Computed values

Ti3IrNi3Si5 (R3m), -1% biaxial strain in the (0001) plane
functional: DFT-r2SCAN
atomic volume: 14.6 Å³/atom

tetragonal CuZnPtFe (I-4m2, #119)
functional: vdW-DF2
net spin moment: 0.73 μ_B/atom

tetragonal Al2NiRu2 (I4mm, #107)
functional: DFT-r2SCAN
density of states N(E) averaged over approximately EF ± 0.2 eV: 0.978 states/eV per atom

orthorhombic Sn2PbMgTe4 (Imma, #74), Imma order with 46% unlike pairs
functional: GAM
heat of formation: -0.20 eV per atom

cubic ordered LaP0.5As0.5 (Fd-3m, #227)
functional: PET-OMat-S (machine-learned potential)
polycrystalline transverse sound velocity: 2.625 km/s
Debye temperature from elastic constants: 283.9 K

orthorhombic VMg2O3 (Immm, #71), +2% uniaxial strain along [010], other dimensions held
functional: DFT-r2SCAN
electron effective mass m*: 0.38 m₀

rocksalt TlCl, +2% biaxial strain in the (110) plane
functional: MS2
remark: without LO-TO splitting
top zone-centre optical mode: 74 cm^-1
measured: unstrained TlCl (Pm-3m): zone-centre TO phonon = 63 cm⁻¹ (infrared reflectivity oscillator fit)

Sc5Au3 (P4/mmm)
functional: MACE-MPA-0 (machine-learned potential)
atomic volume: 21.1 Å³/atom

rhombohedral AlScO3 (R-3c, #167)
functional: DFT-r2SCAN
remark: doubtful: the cell is unstable against strain in DFT
elastic stiffness constant C11: 187.1 GPa
elastic stiffness constant C12: 445.8 GPa
elastic stiffness constant C13: 95.48 GPa
elastic stiffness constant C33: 347.1 GPa
elastic stiffness constant C44: 115.6 GPa

WNb3S7Te (Pm)
functional: r²SCAN+rVV10
mean bond length between the Nb site and its 6 nearest neighbours: 2.491 angstrom

cubic Ga4Mn (Im-3m, #229)
functional: DFT-HSE06
remark: not the ground state
computed electronic band gap: 0.00 eV
measured: band gap = 0 eV (a metal, no gap)

monoclinic Sc3PTe2 (C2/c, #15)
functional: DFT-r2SCAN
atomic volume: 23.3 Å³/atom

C4H12I4N2 (P-1), at 8 GPa
functional: DFT-r2SCAN
static dielectric constant ε0: 9.3

Pt2S2SeTe (P1), Cm order with 46% unlike pairs
functional: DFT-HSE06
computed electronic band gap: 0.00 eV

tetragonal Ni8Si (I4/mmm, #139)
functional: DFT-HSE06
net spin moment: 0.62 μ_B/atom

monoclinic BeSn2Pb3Te6 (C2/m, #12)
functional: MACE-MPA-0 (machine-learned potential)
bulk modulus B: 24 GPa

monoclinic CuGe2 (C2/m, #12)
functional: DFT-PBEsol
density of states N(E) averaged over approximately EF ± 0.2 eV: 0.369 states/eV per atom

orthorhombic IrRuNb2O8 (Imm2, #44)
functional: MACE-MPA-0 (machine-learned potential)
remark: without LO-TO splitting
top zone-centre optical mode: 721 cm^-1

cubic InPtMnTi (F-43m, #216), on the lattice of TiMnPtAl
functional: TASK
remark: doubtful
net spin moment: 0.68 μ_B/atom

rhombohedral VHfW2N4 (R3m, #160)
functional: DFT-PBEsol
density of states N(E) averaged over approximately EF ± 0.2 eV: 0.438 states/eV per atom
DOS spin polarization near EF: 14.72 %
maximum atom-resolved spin moment: 0.674 Bohr magnetons

rhombohedral AlZn3ScO6 (R3m, #160)
functional: rigid-ion Morse (force field)
modulus of rigidity (Hill average): 58.30 GPa
isotropic Young's modulus in the Voigt–Reuss–Hill (VRH) scheme: 158.0 GPa
elastic stiffness constant C11: 261.9 GPa
elastic stiffness constant C12: 154.9 GPa
elastic stiffness constant C13: 127.4 GPa
elastic stiffness constant C33: 288.7 GPa

rhombohedral PtCoW2Nb4 (R-3m, #166)
functional: MACE-MPA-0 (machine-learned potential)
heat of formation: -0.08 eV per atom

oxide argyrodite Li6PO5Br, +0.5% biaxial strain in the (001) plane
functional: DFT-HSE06
computed smallest direct gap: 7.058 eV
strain energy: 0.117 meV/atom
avg. in-plane stress (+ = tension): 0.594 GPa

Zr2Ti2Si3 (C2/m)
functional: DFT-r2SCAN
density of states N(E) averaged over approximately EF ± 0.2 eV: 0.604 states/eV per atom

trigonal InCrO4 (P-3m1, #164), on the lattice of MoInO4
functional: vdW-DF
remark: doubtful
hole conductivity effective mass (directional harmonic mean): 3.374 m₀

triclinic C4H10Se (P1, #1), +1.5% biaxial strain in the (010) plane, other dimensions held
functional: HSE06+D3
computed smallest direct gap: 4.867 eV
hole conductivity effective mass (directional harmonic mean): 4.227 m₀
strain energy: -0.032 meV/atom
avg. in-plane stress (+ = tension): 0.310 GPa

cubic TeF6 (Im-3m, #229), at 6 GPa
functional: DD-r²SCANH
computed electronic band gap: 11.65 eV

rhombohedral VAg3Sc3Te8 (R-3m, #166), at 6 GPa
functional: DFT-r2SCAN
net spin moment: 0.12 μ_B/atom

monoclinic Ni5Co2Fe5 (C2/m, #12)
functional: DFT-PBEsol
bulk modulus B: 217 GPa

triclinic C4H5I3O3 (P-1, #2), at 6 GPa
functional: DFT (LDA)
computed smallest direct gap: 1.504 eV

orthorhombic TaGaO4 (Pnc2, #30)
functional: DFT-HSE06
computed electronic band gap: 5.06 eV
measured: TaGaO4 (P2/c): band gap = 4.61 eV (powder, diffuse reflectance)

C12H8N2Te4 (P-1)
functional: rVV10
density of states N(E) averaged over approximately EF ± 0.4 eV: 0.104 states/eV per atom